First-principles data

With G₀W₀@r²SCAN, we obtain for rhombohedral Si₃B₃O₉N [R32] a calculated E_g^dir (G0W0+SOC) of 9.29 eV and a smallest vertical gap minus band gap by single-shot GW including spin-orbit effects of 0.00 eV.

Calculations on cubic palladium cadmium arsenide (PdCdAs) [F-43m] with r²SCAN yield a magnetization M of 0.0 μ_B/atom.

Calculations on the hexagonal BeBCN₃(0001) surface [P6₃/m] with r²SCAN yield a surface energy of 0.1 J m-2.

With r²SCAN with the gap of HSE06, with independent particles, we obtain for AcAlO3 [Pm-3m] a max. principal optical refractive index extrapolated to zero photon energy of 1.98 and a single-oscillator energy E_0 of 12.0 eV.

Calculations on hexagonal gallium aluminum carbide (GaAl₂C) [P6₃/mmc] with G₀W₀@r²SCAN yield a G0W0 quasiparticle lifetime of electrons 2 eV above the Fermi level of 17.6 fs, a G₀W₀ IMFP for 2 eV electrons of 19.0 nm, a G₀W₀ IMFP for 5 eV electrons of 3.2 nm, an inelastic lifetime τ of 2 eV holes in the G0W0 approximation of 7.9 fs and an inelastic scattering length of holes at 2 eV in the G0W0 approximation of 6.2 nm.

With r²SCAN, we obtain for cubic intermetallic Ru₂ZrSn [Fm-3m] an E_hull (compound itself excluded from the hull) of -194 meV per atom and a density of states at the Fermi energy of 0.02 per eV per atom.

With strained cells' stresses (r²SCAN+rVV10), we obtain for GaAlTe2 [R3m] (temperature: 600, bands: hse06, carriers: electrons, doping: 19) a longitudinal (P-wave) modulus fed into AMSET of 49 GPa.

Calculations on orthorhombic ScTeBr [Pmmn] (carriers: electrons) with a thermal average over PBEsol's bands (fitted to HSE06's, with spin-orbit coupling) yield a m*_cond (electrons, HSE06 bands) of 1.081 m₀.

With r²SCAN, we obtain for VBO4 [I41/amd] a calculated bandgap of 1.3 eV.

With r²SCAN+rVV10, harmonic, we obtain for LiCuIn2Te4 [I-42m] (element: Cu) a frequency of the lowest-lying optic mode at the Brillouin-zone centre (r²SCAN, imaginary taken as negative) of 45 cm-1, a max. phonon frequency at q = 0 (r2SCAN, without NAC) of 352 cm-1, a minimum r2SCAN phonon frequency at cell-doubling zone-boundary points (negative if imaginary) of 31 cm-1, a wavenumber of the largest imaginary mode at the r²SCAN level (written as negative, 0 if absent) of 0 cm-1, a highest r2SCAN phonon frequency of 357 cm-1 and an average phonon frequency ⟨ω⟩ calculated with r2SCAN of 138 cm-1.

Calculations on TiSnF6 [Cc] with r²SCAN (remark: without LO-TO splitting) yield an ω_max(Γ) of 694 cm-1.

With r²SCAN, we obtain for rhombohedral sodium yttrium selenide (NaY₃Se₄) [R-3m] a magnetization M of 0.0 μ_B/atom.

With r²SCAN+DMFT at 600 K with no U on the anions and a fixed double counting, paramagnetic, from the conductivity under 0.5 eV, we obtain for tetragonal manganese iron nitride (Mn₃Fe₂N₃) [I4/mmm] (double counting: fixed, bands: r2scan, kelvin: 600, wavelength: 5000) a DMFT plasma frequency from the optical conductivity below 0.5 eV of 3.92 eV.

Calculations on tetragonal NiRhTeO₆ [P4₂nm] with Boltzmann equation in r²SCAN+U (remark: without scattering by spins) yield a r2SCAN+U Boltzmann-transport phonon thermal conductivity anisotropy factor (highest/lowest direction) at T = 300 K of 1.38, a κ_lat along the lowest-conductivity axis (T = 300 K, BTE, r²SCAN+U) of 25.46 W m⁻¹ K⁻¹ and a mean phonon thermal conductivity κ_ph at 300 K calculated using r2SCAN with a Hubbard U correction of 28.7 W m⁻¹ K⁻¹.

Calculations on cubic barium strontium mercury germanide (BaSrHgGe) [F-43m] with r²SCAN yield a formation energy from the elements of -0.6 eV/atom.

With PBEsol, we obtain for monoclinic yttrium niobium molybdenum oxide (Y₅NbMo₂O₁₆) [P2/c] an elastic shear modulus of 51 GPa and a Young's modulus of 134 GPa.

Calculations on PtGeIrAsS2 [Pca21] with HSE06 with spin-orbit coupling where it matters, at 300 K yield a density of states effective mass for electrons m_de with the HSE06 hybrid functional of 1.55 m₀.

With r²SCAN, we obtain for the (110) surface of Ti2SnO6 [Pbcn] a surface energy of 1.3 J m-2.

Calculations on cubic terbium arsenide (Tb₄As₃) [I-43d] with anisotropic Eliashberg theory in r²SCAN yield an anisotropic Eliashberg T_c (r2SCAN) of 4.9 K.

Calculations on tetragonal TaBO₄ (tantalum borate) [I4₁/a] (temperature: 300) with Boltzmann equation in r²SCAN yield a directionally averaged lattice thermal conductivity κ_L at 300 K from the r2SCAN phonon BTE of 20.62 W m⁻¹ K⁻¹, a r2SCAN phonon thermal conductivity κ_ph in the direction of poorest heat conduction at 300 K of 12.6 W m⁻¹ K⁻¹, a max-to-min anisotropy ratio of the phonon thermal conductivity at 300 K from r²SCAN BTE calculations of 1.96, an average phonon broadening relative to mode frequency at 300 K from the BTE with the r2SCAN functional of 0.80 % and a relative coherence contribution to the lattice thermal conductivity at 300 K (BTE, r2SCAN) of 1.81 %.

Calculations on the trigonal intermetallic Au₂Zn₃(01-12) surface [P-3m1] with r²SCAN+rVV10 (remark: perhaps lowered by a distortion) yield a surface energy of 1.2 J m-2.

Calculations on LaY3BiTe3 [Pm-3m] with r²SCAN yield an imaginary part of the interband dielectric function averaged over 800–2500 nm of 3.1, an average C_abs/V of a small sphere in water (λ = 700–1350 nm) of 21.2 μm² per μm³ and an average C_abs/V of a small sphere in water (λ = 400–700 nm) of 13.7 μm² per μm³.

With HSE06, we obtain for LiBe2BO4 [Pc] a calculated smallest direct band-gap energy E_g,dir of 9.29 eV.

Calculations on rhombohedral lutetium platinum telluride (Lu₂PtTe₂) [R-3m] with r²SCAN+rVV10 yield a crystal density of 9.11 g/cc, an E_hull (compound itself excluded from the hull) of 354 meV per atom, a cohesive energy of the solid of 5.17 eV/atom and a density of states at the Fermi energy of 0.13 per eV per atom.

With r²SCAN's bands fitted to HSE06's (with spin-orbit coupling), we obtain for Ag2ZnSnTe4 [I-4] (temperature: 600, bands: hse06, carriers: holes, doping: 19) an electronic band gap used (HSE06 hybrid functional, spin-orbit effects included) of 0.66 eV.

Calculations on rhombohedral intermetallic Zr₈Re [R-3] (spin polarisation off) with r²SCAN yield a crystal density of 7.60 g/cc, a cohesive energy of the solid of 5.93 eV/atom and a density of states at the Fermi energy of 1.19 per eV per atom.

With LDA, we obtain for tetragonal yttrium titanium germanide (YTiGe) [I4/mmm] a magnetization M of 0.0 μ_B/atom.

Calculations on tetragonal K₃BaHf₂W₂O₁₂ [P-4m2] with r²SCAN yield a current spin polarisation (positive for majority spin) of 0.00 %, a min. plasma freq. over all directions of 2.66 eV, a largest principal value of the plasma frequency tensor of 2.69 eV, a ρλ figure of merit of 30.6 10⁻¹⁶ Ω m², a product of bulk resistivity and mean free path along the most favourable axis of 30.3 10⁻¹⁶ Ω m² and a resistivity × electron MFP, worst axis of 30.8 10⁻¹⁶ Ω m².

Calculations on NaNbO3 [Cmc21] with r²SCANh yield a calculated smallest direct band-gap energy E_g,dir of 4.19 eV, a calculated band-gap energy (incl. SOC) of 4.12 eV, a crystal density of 4.63 g/cc and an E_hull (compound itself excluded from the hull) of 75 meV per atom. As measured, NaNbO3 (Pbcm) has a smallest direct gap of 4.45 eV (295 K, spectroscopic ellipsometry). As measured, NaNbO3 (natroniobite) has a density of 4.4 g/cm³ (natural mineral, specific gravity). As measured, NaNbO3 (perovskite, Pbcm) has a band gap of 3.3 eV.

Calculations on ZrTiRu2Rh2Al2 [I-42d] with r²SCAN (remark: without scattering by electrons) yield a phononic thermal conductivity κ_ph parallel to the crystallographic a axis at 300 K from the BTE at the r2SCAN level of 18.38 W m⁻¹ K⁻¹, a r2SCAN lattice thermal conductivity κ_L in the b direction at 300 K from the phonon Boltzmann equation of 18.38 W m⁻¹ K⁻¹, a c-axis κ_lat at 300 K from first-principles Boltzmann transport (r²SCAN) of 16.44 W m⁻¹ K⁻¹, an isotopically pure average lattice thermal conductivity at 300 K (r2SCAN, BTE) of 18.71 W m⁻¹ K⁻¹ and a lattice thermal conductivity along the most conductive direction at 300 K (BTE, r2SCAN) of 18.38 W m⁻¹ K⁻¹.

With r²SCAN, we obtain for Sc4Rh3Sb3 [I-43d] a crystal density of 7.13 g/cc and a cohesive energy of the solid of 4.98 eV/atom.

With r²SCAN, we obtain for the (103) surface of WRuB6 [Imm2] a surface energy of 3.3 J m-2.